Calculated properties

With PBE, we obtain for HfTiSi2 (space group #65) (remark: doubtful) an average Fermi velocity of 3.920 10⁵ m/s.
With PBEsol, we obtain for ZrN (space group P63/mmc) (+1.5% biaxial strain in the (0001) plane) (remark: doubtful) an average Fermi velocity of 4.632 10⁵ m/s.
Calculations on TiSe2 (space group #164) (in the unit cell of SnSe2) with LDA yield an average Fermi velocity of 2.060 10⁵ m/s, an arithmetic mean of the Voigt and Reuss shear moduli of 15.61 GPa, a Young's modulus E in the Hill approximation of 33.44 GPa, a C11 of 59.66 GPa, a C12 of 0.21 GPa and a C13 of 0.44 GPa. In the lab, unstrained TiSe2 (P-3m1) shows a C12 of 42 GPa. In the lab, unstrained TiSe2 (trigonal, P-3m1) shows a C11 of 120 GPa (single crystal, inelastic neutron scattering).
With PBE, we obtain for hcp Sc (remark: doubtful) an average Fermi velocity of 2.252 10⁵ m/s.